Simulation summary

TiWN2 (P3m1)
functional: DFT (PBEsol)
lattice constant a: 3.051 Å
lattice constant c: 11.64 Å
density: 9.191 g/cm³
mean distance to the nearest neighbour: 1.943 Å
shortest distance from W to its first shell of neighbours: 1.937 Å
longest distance from W to its first shell of neighbours: 2.082 Å

MgTe (F-43m)
functional: hybrid DFT (HSE06)
lattice constant a: 6.458 Å
density: 3.746 g/cm³
mean distance to the nearest neighbour: 2.796 Å
shortest distance from Te to its first shell of neighbours: 2.796 Å
longest distance from Te to its first shell of neighbours: 2.796 Å
expt.: a = 6.42 Å (zincblende); MgTe (phase not stated): density 3.86 g/cm³

Zr8Co3Cu (C222)
functional: DFT (r2SCAN)
lattice constant a: 5.401 Å
lattice constant b: 9.096 Å
lattice constant c: 8.989 Å
density: 7.295 g/cm³
mean distance to the nearest neighbour: 2.696 Å
shortest distance from Zr to its first shell of neighbours: 2.660 Å

rhombohedral Ti4IrNi3 (R-3m)
functional: DFT (r2SCAN)
lattice constant a: 4.261 Å
lattice constant c: 20.97 Å
density: 8.456 g/cm³
mean distance to the nearest neighbour: 2.558 Å

InGa2BN4 (P-4m2)
functional: DFT (r2SCAN)
lattice constant a: 3.067 Å
lattice constant c: 9.167 Å
density: 6.183 g/cm³
mean distance to the nearest neighbour: 1.872 Å

trigonal Sn4Ge2S3Te3 (P3m1)
functional: DFT (r2SCAN)
lattice constant a: 4.192 Å
lattice constant c: 21.42 Å
density: 5.600 g/cm³
mean distance to the nearest neighbour: 2.840 Å

orthorhombic BaTiBi2 (Cmcm)
functional: DFT (r2SCAN)
lattice constant a: 4.983 Å
lattice constant b: 19.36 Å
lattice constant c: 5.629 Å
density: 7.379 g/cm³
mean distance to the nearest neighbour: 2.967 Å

Co4Ag3Al (Cm), no spin
functional: DFT (r2SCAN)
lattice constant a: 8.950 Å
lattice constant b: 2.720 Å
lattice constant c: 9.073 Å
density: 9.232 g/cm³
mean distance to the nearest neighbour: 2.475 Å

monoclinic MgZnO2 (Cm), biaxial ε_∥ = -0.8%, (001) plane
functional: DFT (r2SCAN)
lattice constant a: 11.65 Å
lattice constant b: 3.238 Å
lattice constant c: 7.675 Å
density: 4.305 g/cm³
mean distance to the nearest neighbour: 1.961 Å
shortest distance from Zn to its first shell of neighbours: 1.963 Å

orthorhombic Ge2N2O (Cmc21), uniaxial strain ε = -1.5% along [100]
functional: hybrid DFT (HSE06)
lattice constant a: 9.211 Å
lattice constant b: 5.810 Å
lattice constant c: 5.136 Å
density: 4.574 g/cm³
mean distance to the nearest neighbour: 1.775 Å
shortest distance from O to its first shell of neighbours: 1.747 Å
expt.: Ge2N2O (Cmc21): a = 9.312, b = 5.755, c = 5.105 Å (time-of-flight neutron diffraction, on the paper's own axes)

tetragonal dinickel germanide (P4/nmm), biaxial ε_∥ = +2%, (001) plane
functional: DFT (r2SCAN)
lattice constant a: 3.559 Å
lattice constant c: 5.865 Å
density: 8.492 g/cm³
mean distance to the nearest neighbour: 2.318 Å
shortest distance from Ni to its first shell of neighbours: 2.294 Å
longest distance from Ni to its first shell of neighbours: 2.687 Å

Ba2HfNbO6 (Fm-3m)
functional: DFT (r2SCAN)
lattice constant a: 8.261 Å
density: 7.564 g/cm³
mean distance to the nearest neighbour: 2.223 Å
shortest distance from O to its first shell of neighbours: 2.043 Å
longest distance from O to its first shell of neighbours: 2.087 Å

rhombohedral Ba6Re2N6O (R-3)
functional: DFT (PBEsol)
lattice constant a: 8.050 Å
lattice constant c: 17.09 Å
density: 6.732 g/cm³
mean distance to the nearest neighbour: 2.220 Å
shortest distance from N to its first shell of neighbours: 1.810 Å
longest distance from N to its first shell of neighbours: 1.810 Å

orthorhombic CoNiAl2 (Pmma), biaxial ε_∥ = +1%, (010) plane
functional: DFT (r2SCAN)
lattice constant a: 4.081 Å
lattice constant b: 2.782 Å
lattice constant c: 8.180 Å
density: 6.136 g/cm³
mean distance to the nearest neighbour: 2.458 Å
shortest distance from Co to its first shell of neighbours: 2.450 Å

triclinic C6H4ClNO2 (P1), at 2 GPa
functional: r2SCAN+D3(BJ)
lattice constant a: 3.464 Å
lattice constant b: 6.656 Å
lattice constant c: 6.780 Å
density: 1.915 g/cm³
mean distance to the nearest neighbour: 1.205 Å
expt.: C6H4ClNO2 (P1): a = 3.678, b = 6.937, c = 7.037 Å (single crystal, 90 K, single-crystal X-ray diffraction, on the paper's own axes)

MAX-phase Zr2GaC
functional: DFT (r2SCAN)
lattice constant a: 3.333 Å
lattice constant c: 14.16 Å
density: 6.443 g/cm³
mean distance to the nearest neighbour: 2.472 Å